Computed values

We ran HSE06 on tetragonal AlY<sub>3</sub>Zn<sub>2</sub> in P4/mmm and found that its volume per atom is 23.2 Å³/atom.
When tetragonal AsBi<sub>3</sub>Cd<sub>4</sub>K<sub>2</sub>Na<sub>2</sub> in I4mm is calculated with PET-OMat-S (machine-learned potential), the compression modulus is 18 GPa.
We ran PBEsol on SnSi5C6 in Pmm2 (remark: without LO-TO splitting) and found that its highest Γ-point phonon frequency is 881 cm-1.
We ran PBEsol on rhombohedral Al<sub>6</sub>AsInP<sub>6</sub> in R3m and found that its electron band mass is 0.33 m0.
We ran HSE06 on Be2Zn5S4Se3 in R3m and found that its theoretical E<sub>g</sub> (direct) is 2.878 eV.
When hexagonal Mg<sub>5</sub>O<sub>6</sub>Zn in P-6m2 (-1% biaxial strain in the (11-20) plane) is calculated with HSE06, the theoretical energy gap is 4.41 eV.
We ran rSCAN on trigonal MgO<sub>6</sub>TeZr in P312 (+3% biaxial strain in the (11-20) plane, other dimensions held) and found that its theoretical energy gap is 2.95 eV.
We ran PBEsol on Ga6N5As in P31m and found that its hole effective mass (harmonic mean over directions) is 0.338 m0, its shear modulus (VRH average) is 86.55 GPa, its polycrystalline Young's modulus (Hill) is 218.9 GPa, its elastic modulus C<sub>11</sub> is 277.3 GPa and its elastic modulus C<sub>12</sub> is 102.5 GPa.
We ran r²SCAN on orthorhombic LaNbO<sub>4</sub> in Cmc2<sub>1</sub> (remark: without LO-TO splitting) and found that its highest Γ-point phonon frequency is 804 cm-1. In the lab, LaNbO4 (C2/c) shows a highest zone-centre phonon of 803 cm⁻¹ (at room temperature, by Raman spectroscopy, on a polycrystal).
When MoAl in Cmmm is calculated with RPA@r2SCAN, the formation energy per atom is -0.13 eV per atom.
When rhombohedral Cd<sub>3</sub>Hg<sub>2</sub>S<sub>4</sub>Se in R3m (+2% biaxial strain in the (0001) plane) is calculated with HSE06, the theoretical energy gap is 0.77 eV.
When tetragonal Ga<sub>2</sub>MgN<sub>4</sub>Pb in I-42m is calculated with PET-OMAD-S+D3(BJ) (machine-learned potential), the compression modulus is 148 GPa.